First-principles data

CaLaPd2As2 (P-3m1) was studied in HSE06 (remark: doubtful: the average over energy may be far from the value at the Fermi level itself, and can even change the other way), where its DOS near E_F (about ±0.2 eV) equals 0.215 states/eV per atom.
Within PBEsol, WVPd4 (P4/mmm) is found to have a calculated band gap E_g of 0.00 eV.
ordered Rb0.5Na0.5Br (R-3m) was studied in PET-OMat-S (machine-learned potential) (remark: without LO-TO splitting), where its top zone-centre optical mode equals 141 cm⁻¹.
Within PBEsol, TiMo2NbC2 (Pm) is found to have a DOS near E_F (about ±0.2 eV) of 0.414 states/eV per atom, a polycrystalline shear modulus in the Voigt-Reuss-Hill approximation of 125.2 GPa, an aggregate Young's modulus Y (VRH) of 320.1 GPa, a Drude plasma energy ħω_p averaged over directions of 3.571 eV, a product of resistivity and electron mean free path, averaged over directions of 16.29 10⁻¹⁶ Ω m² and a Poisson's ratio (Hill) of 0.278.
Hf4VRu (P4/mmm) was studied in PBEsol (remark: not the ground state; without LO-TO splitting), where its top zone-centre optical mode equals 187 cm⁻¹.
In the lab, W (Im-3m) shows a plasma energy of 6.41 eV (Drude fit by eye to infrared optical constants). In the lab, W (Im-3m) shows a product of resistivity and mean free path of 10.1 10⁻¹⁶ Ω m² (film, by Fuchs' model, Fuchs-Sondheimer fit of resistivity against thickness). tungsten (Im-3m) was studied in LDA, where its DOS near E_F (about ±0.2 eV) equals 0.468 states/eV per atom, its ⟨v_F⟩ equals 8.460 10⁵ m/s, its Drude plasma energy ħω_p averaged over directions equals 8.158 eV and its product of resistivity and electron mean free path, averaged over directions equals 7.466 10⁻¹⁶ Ω m².
Ca10CuAg (I4/mmm) (+2.4% equibiaxial strain in (110)) was studied in HISS, where its volume per atom equals 39.5 A^3/atom.
Within HSE06, NaHF2 (R-3m) is found to have a calculated band gap E_g of 9.22 eV.
Within HSE06, La3In2Al (P-3m1) is found to have a lowest optical-branch frequency at the BZ center (negative for an imaginary mode) of 63.37 cm⁻¹.
ordered Hg0.8Zn0.2S0.8Te0.2 (Imm2) (lattice fixed to that of Cd4ZnS4Te) was studied in r²SCAN, where its calculated band gap E_g equals 0.00 eV.
Within rev-vdW-DF2, TaNb2Mo5 (I4/mmm) (-1.5% equibiaxial strain in (001)) is found to have a volume per atom of 16.2 A^3/atom.
Within HSE06, Zr3Sn (P6_3/mmc) (remark: without LO-TO splitting) is found to have a top zone-centre optical mode of 210 cm⁻¹.
Sr3GeO4 (Amm2) was studied in HSE06, where its lowest optical-branch frequency at the BZ center (negative for an imaginary mode) equals -302.3 cm⁻¹.
YRhCuSi2 (I-4m2) (on the lattice of YAuCuSi2) was studied in HSE06, where its calculated band gap E_g equals 0.00 eV.
Fe3GaSi2 (P6/mmm) was studied in r²SCAN, where its volume per atom equals 13.5 A^3/atom.
BeCdGe2As4 (I-4) (uniaxial [001] strain of +2%) was studied in HSE06, where its lowest optical-branch frequency at the BZ center (negative for an imaginary mode) equals 73.68 cm⁻¹.